Simulation summary

Calculations on Al2 Cu1 I1 Se3 in Cm, #8 with PET-OMat-S+D3(BJ) (machine-learned potential) yield a V/N of 24.6 Å³ per atom. Calculations on Au2 Ge2 Rh2 S3 Se5 in Cm, #8 with HSE yield a V/N of 20.2 Å³ per atom. Calculations on Co3 Ir2 Y1 in P6/mmm, #191 with MACE-MPA-0 (machine-learned potential) yield a V/N of 15.5 Å³ per atom. With PET-OMAD-S (machine-learned potential), we obtain for MgPb3S4 in C2/m a V/N of 23.7 Å³ per atom. With r²SCAN, we obtain for BaVAs2O8 in C2/m a V/N of 14.4 Å³ per atom. As measured, BaVAs2O8 (P21/c) has a volume of 13.99 Å³/atom (diffraction). Calculations on Zr3PdHg4 in I4/mmm with GGA-PBEsol yield a V/N of 20.0 Å³ per atom. With GGA-PBEsol, we obtain for Nb5 V1 in C2/m, #12 a V/N of 16.8 Å³ per atom. With PET-OMat-S (machine-learned potential), we obtain for Ti3MoRu2 in P4/mmm a V/N of 15.0 Å³ per atom.